Simulation summary

Formula  Symmetry  System  Functional  Calculated bandgap [eV]  measured
delafossite InAgO₂  -  at the r2SCAN geometry  HSE06  1.62  optical gap = 1.9 eV (optical onset)
CuBaTeF  P4/nmm  at the r2SCAN geometry  PBE0  2.60  band gap = 2.3 eV (298 K, bulk sample)